Computed values

platinous sulfide in P4$_2$/m, No. 84, +2% biaxial (100) strain at constant perpendicular cell length by HSE → computed band gap E$_g$ 1.11 eV [lab value: unstrained PtS (P42/mmc): band gap 1.4 eV (powder, diffuse reflectance)]
MnAl12 in Im-3, -1.5% uniaxial strain along [111] by PBEsol+DMFT → computed band gap E$_g$ 0.00 eV
FeN$_3$O$_3$Br in P6$_3$mc, No. 186 by r²SCAN+D3(BJ) → computed band gap E$_g$ 1.58 eV
Ca2MnBiO6 in C2/m by WC → computed band gap E$_g$ 0.00 eV